With PET-OMAD-S (machine-learned potential), we obtain for RbSnBr₂I in P4/mmm a bulk modulus B of 18 GPa.
Calculations on zinc cadmium rhodium oxide (ZnCdRh₄O₈) in F4̄3m with MACE-MPA-0 (machine-learned potential) yield an average volume per atom of 12.1 Å³/atom.
Calculations on intermetallic CoRhAl in Pmmm with SevenNet-0 (machine-learned potential) (remark: without LO-TO splitting) yield a highest Γ-point phonon frequency of 396 cm⁻¹.
Calculations on a two-dimensional (2D) nanosheet of gallium telluride (GaTe) (+2% biaxial strain in its plane) with DFT-r2SCAN yield a computed lowest direct bandgap of 1.781 eV.
With r2SCAN+D3(BJ), we obtain for In₂Al₂N₃Sb in P3m1 (at 1 GPa) a lattice parameter along the a axis of 3.202 Å, a lattice constant c of 14.55 Å, a crystallographic density D_x of 5.750 g/cc, a nearest-neighbor distance averaged over all atoms of 2.069 Å, a shortest Al–X distance (X in the first shell) of 1.870 Å and a longest Al–X distance (X = first-shell neighbor) of 1.928 Å.
With DFT-PBEsol, we obtain for Ni₂SeO in P4/mmm (at 2.5 GPa) a lattice parameter along the a axis of 3.244 Å, a lattice constant c of 4.520 Å, a crystallographic density D_x of 7.413 g/cc, a nearest-neighbor distance averaged over all atoms of 2.260 Å, a shortest Se–X distance (X in the first shell) of 2.260 Å and a longest Se–X distance (X = first-shell neighbor) of 2.294 Å.
With rev-vdW-DF2, we obtain for tungsten molybdenum selenide (WMoSe₄) in Pmma (remark: doubtful) a conduction-band effective mass of 0.67 mₑ.
Calculations on indium aluminum nitride (InAlN₂) in I4̄2d (+3.6% biaxial strain in the (001) plane) with DFT-PBEsol yield a strain energy E_s of 18.15 meV/atom and an average of the two in-plane principal stresses (tension taken as positive) of 6.149 GPa.
With MACE-MPA-0 (machine-learned potential), we obtain for Rb₃Cl₂Br in P6̄m2 (-1.2% uniaxial strain along [0001]) an average volume per atom of 38.4 Å³/atom.
Calculations on PbSiGe2 in R3m with DFT-PBE yield a D(E) averaged from about 0.2 eV below to about 0.2 eV above E_F of 0.160 states/eV per atom and a Fermi-surface average of v_F of 6.080 10⁵ m/s.
Calculations on gallium aluminum antimonide (GaAl₂Sb₃) in Imm2 (-1% uniaxial strain along [010]) with MACE-MPA-0 (machine-learned potential) yield an average volume per atom of 29.7 Å³/atom.
With DFT-r2SCAN, we obtain for titanium tungsten nitride (TiW₂N₃) in I4/mmm a D(E) averaged from about 0.2 eV below to about 0.2 eV above E_F of 0.438 states/eV per atom.
With DFT-PBEsol, we obtain for intermetallic FeCoPtNi in Pmmm (+1.5% shear strain between [010] and [100]) a computed energy band gap of 0.00 eV.
Calculations on rhombohedral Bi in R3̄m with DFT-PBEsol yield an average volume per atom of 34.4 Å³/atom. Experiment gives Bi (R-3m) a volume of 35.07 Å³/atom (78 K, diffraction).
Calculations on indium aluminum copper oxide (InAlCuO₄) in R3m with DFT-PBE yield a formation energy of -1.68 eV atom⁻¹.
With rigid-ion Morse (force field), we obtain for BaSrZr2O6 in R3m (remark: doubtful; without LO-TO splitting) a highest Γ-point phonon frequency of 954 cm⁻¹.
Calculations on chromium silicide (Cr₂Si) in P3̄m1 (-0.8% biaxial strain in the (11-20) plane) with DFT-PBE (remark: doubtful) yield a lattice parameter along the a axis of 4.064 Å, a lattice constant c of 4.917 Å, a crystallographic density D_x of 6.192 g/cc, a nearest-neighbor distance averaged over all atoms of 2.434 Å, a shortest Cr–X distance (X in the first shell) of 2.421 Å and a longest Cr–X distance (X = first-shell neighbor) of 2.940 Å.
Calculations on BiSbTe₃ in P2/m (+3% uniaxial strain along [010]) with PBE+D3 (remark: doubtful) yield a strain energy E_s of 4.847 meV/atom.
Calculations on lithium manganese cobalt oxide (LiMn₃Co₄O₁₂) in Im3̄ with PBE+U yield a largest on-site spin moment of 3.920 μ_B.
Calculations on Hf5ZrN6 in C2/m (-3% biaxial strain in the (001) plane) with DFT-PBEsol yield an average volume per atom of 11.0 Å³/atom.
Calculations on Mg₄GeSiO₈ in P3m1 (+0.8% uniaxial strain along [0001]) with PET-MAD-S 1.6 (machine-learned potential) yield an average volume per atom of 10.7 Å³/atom.
With DFT-PBE, we obtain for SnGe₂SiO₈ in P3 a lattice parameter along the a axis of 5.289 Å, a lattice constant c of 9.374 Å, a crystallographic density D_x of 3.072 g/cc and a nearest-neighbor distance averaged over all atoms of 1.715 Å.
With DFT-r2SCAN, we obtain for tantalum silicide (TaSi) in P6₃/mmc (at 3 GPa) a lowest zone-center optical phonon frequency (negative if imaginary) of 72.18 cm⁻¹.
With GFN1-xTB (tight binding), we obtain for SnSi4C5 in R3m a conduction-band effective mass of 0.60 mₑ.